Calculated properties

With r2SCAN+U+rVV10, we obtain for Cs3W2Cl9 [P63/mmc, #194] a gap slope with pressure of -109 meV/GPa, a calculated gap slope with log volume of 1.77 eV, a calculated least direct gap slope with log volume of 0.88 eV, a log moment slope with log volume of 0.15 and a hydrostatic bulk modulus of 16.2 GPa. Calculations on magnesium selenide (MgSe) [R-3m, #166] with r2SCAN+rVV10 yield a gap slope with pressure of -200 meV/GPa, a calculated gap slope with log volume of 2.89 eV, a calculated least direct gap slope with log volume of 3.26 eV and a hydrostatic bulk modulus of 14.4 GPa. As measured, MgSe (Fm-3m) has a bulk modulus of 62.8 GPa (powder, energy-dispersive X-ray diffraction under pressure). Calculations on C14H8Mn2N2O10 [P21/c, #14] with r2SCAN+rVV10 yield a gap slope with pressure of -148 meV/GPa, a calculated gap slope with log volume of 2.70 eV, a calculated least direct gap slope with log volume of 2.72 eV, a log moment slope with log volume of -0.01 and a hydrostatic bulk modulus of 18.2 GPa. With r2SCAN+rVV10, we obtain for kaolinite Al2Si2O5(OH)4 a gap slope with pressure of 38.9 meV/GPa, a calculated gap slope with log volume of -2.46 eV, a calculated least direct gap slope with log volume of -3.17 eV and a hydrostatic bulk modulus of 63.2 GPa. In experiments on Al2Si2O5(OH)4 (P1), the bulk modulus is 47.9 GPa (kaolinite). With DFT-r2SCAN, we obtain for NaCrSe2 [R-3m] a gap slope with pressure of 23.8 meV/GPa, a calculated gap slope with log volume of -1.24 eV, a calculated least direct gap slope with log volume of -1.09 eV, a log moment slope with log volume of 0.37 and a hydrostatic bulk modulus of 52.2 GPa. Calculations on Bi5Ga3Cl12 [R-3c] with r2SCAN+rVV10 yield a gap slope with pressure of -19.3 meV/GPa, a calculated gap slope with log volume of 0.39 eV, a calculated least direct gap slope with log volume of -0.05 eV and a hydrostatic bulk modulus of 19.9 GPa. With r2SCAN+U, we obtain for La2CoPdO6 [P21/c, #14] a gap slope with pressure of -0.5 meV/GPa, a calculated gap slope with log volume of 0.08 eV, a calculated least direct gap slope with log volume of 0.14 eV, a log moment slope with log volume of 0.16 and a hydrostatic bulk modulus of 161 GPa. With r2SCAN+U, we obtain for ZnCo3Fe8O16 [P-4m2, #115] a gap slope with pressure of -21.0 meV/GPa, a calculated gap slope with log volume of 3.86 eV, a log moment slope with log volume of 0.10 and a hydrostatic bulk modulus of 184 GPa.